First-principles data

compound & space group & method & result & experimental value \\
\hline
Mg2Zn3Te5 & C2 & r²SCAN & formation energy per atom -0.75 eV atom⁻¹ & - \\
LaF$_3$ & P6$_3$/mmc, #194 & HSE06+D3 & volume per atom 13.5 Å³ per atom & volume = 13.70 Å³/atom (diffraction) \\
Ti$_4$CuO$_2$ & R$\bar{3}$m, #166 & r²SCAN & ρ 5.58 g/cm^3; energy relative to the most stable decomposition products 130 meV/atom; cohesive energy of the solid 5.63 eV atom⁻¹; electronic DOS g(E$_F$) 0.61 per eV per atom & - \\
chalcopyrite CdSiAs$_2$ (103) & - & r²SCAN+rVV10 & specific surface energy 0.89 J/m² & - \\